First-principles data

* rock-salt potassium iodide: DFT (r2SCAN) computed band-gap energy 4.70 eV [experiment: band gap = 6.2 eV (rocksalt)]
* ordered Si0.5Ge0.5 in Pmma, orthorhombic, -1.5% biaxial strain in the (001) plane, other dimensions held: hybrid DFT (HSE06) computed band-gap energy 0.82 eV [experiment: Si0.5Ge0.5 (alloy, amorphous): optical gap = 1.43 eV (film, hydrogenated a-Si,Ge:H, about 50 at.% Ge, magnetron sputtered, Tauc plot)]
* Be2MgN2 in P-3m1, trigonal, at 3 GPa: GW (G0W0 from PBEsol) computed band-gap energy 5.70 eV
* zinc-blende aluminum phosphide in F-43m, cubic, -1.5% biaxial strain in the (001) plane: GW (G0W0 from PBE) computed band-gap energy 2.18 eV [experiment: unstrained AlP (F-43m): band gap = 2.45 eV (300 K)]
* Cd2BaP2 in P-3m1, trigonal: DFT-PBE computed band-gap energy 0.80 eV [experiment: band gap = 1.46 eV (powder, photoluminescence)]
* GaBP2 in P3m1, trigonal, at 6 GPa: HSE06@PBE computed band-gap energy 0.86 eV
* In2BPAs2 in I-4m2: hybrid DFT (HSE06) computed band-gap energy 0.69 eV
* wurtzite ZnO in P63mc, +1.5% biaxial strain in the (0001) plane: DFT (LDA) computed band-gap energy 1.06 eV [experiment: unstrained ZnO (P63mc): band gap = 3.3 eV (298 K)]
* Al3Ba3Si2GeH3 in R3, rhombohedral: DFT-PBEsol computed band-gap energy 0.65 eV
* MgZnO2 in P3m1, -0.75% biaxial strain in the (0001) plane: GLLB-SC computed band-gap energy 3.98 eV [experiment: MgZnO2 (alloy, P63mc): band gap = 4.5 eV (film)]
* zinc-blende boron nitride, +3% biaxial strain in the (110) plane, other dimensions held: GW (G0W0 from PBE) computed band-gap energy 5.77 eV [experiment: unstrained BN (cubic, F-43m): band gap = 6.4 eV]
* PbTiO3 in P4mm: HSEsol computed band-gap energy 2.85 eV
* 3R-LaCuO2: HSEsol computed band-gap energy 3.82 eV
* KICl2 (potassium dichloroiodate) in R-3m, rhombohedral: PBEsol0 computed band-gap energy 3.80 eV
* zinc-blende indium phosphide, +1.5% biaxial strain in the (111) plane, other dimensions held: GW (G0W0 from PBE) computed band-gap energy 0.91 eV [experiment: InP (F-43m): band gap = 1.3 eV (p-type)]
* Cu2TaZr in P-6m2, hexagonal: DFT-PBEsol computed band-gap energy 0.00 eV
* ZnGeN2 in R-3m, -3.6% biaxial strain in the (0001) plane, other dimensions held: PBE0@PBE computed band-gap energy 3.08 eV [experiment: unstrained ZnGeN2 (Pna21): band gap = 3.2 eV (powder, diffuse reflectance at room temperature)]
* LaI3 (lanthanum iodide) in P63/m, hexagonal: HSE06@PBE computed band-gap energy 4.19 eV [experiment: LaI3 (Cmcm): band gap = 3.3 eV]
* InBN2 in P-4m2, tetragonal, -3% biaxial strain in the (001) plane: DFT-PBE computed band-gap energy 0.70 eV
* ordered Al0.25Ga0.75P in I-42m, tetragonal: HSE06@PBE computed band-gap energy 2.28 eV
* CdH2O2 in P-3m1: GW (G0W0 from PBE) computed band-gap energy 3.49 eV [experiment: CdH2O2 (P-3m1): band gap = 4.45 eV (nanostructure, 40 nm, optical absorption)]
* MgK2I4 in I4/mmm, tetragonal: DFT (r2SCAN) computed band-gap energy 3.05 eV
* MoW2RuC4 in Pmm2, orthorhombic: DFT (r2SCAN) computed band-gap energy 0.00 eV
* ordered Na1.75Li0.25O in P-43m, cubic: HSE06@PBE computed band-gap energy 3.70 eV
* fluorite-type Ga2Au: DFT (LDA) computed band-gap energy 0.00 eV [experiment: band gap = 0 eV (CaF2 type, a metal, no gap)]
* TiSiC2 in P-4m2, tetragonal: DFT-PBE computed band-gap energy 0.45 eV
* YNaSe2 in R-3m, rhombohedral, -1.6% biaxial strain in the (0001) plane: DFT-PBE computed band-gap energy 1.65 eV
* Ti2CN in P4/mmm, tetragonal: revPBE computed band-gap energy 0.00 eV
* wurtzite zinc sulfide in P63mc, hexagonal: hybrid DFT (HSE06) computed band-gap energy 3.56 eV [experiment: band gap = 3.91 eV (2H, 2 K, gap at Gamma)]
* hexagonal Li3P in P63/mmc, +2% biaxial strain in the (11-20) plane, other dimensions held: DFT (LDA) computed band-gap energy 0.59 eV
* Al2CuNi in P-6m2, hexagonal: DFT (LDA) computed band-gap energy 0.00 eV
* B1 calcium telluride, -1% biaxial strain in the (001) plane: GW (G0W0 from PBE) computed band-gap energy 2.67 eV [experiment: unstrained CaTe (Fm-3m): optical gap = 4.1 eV]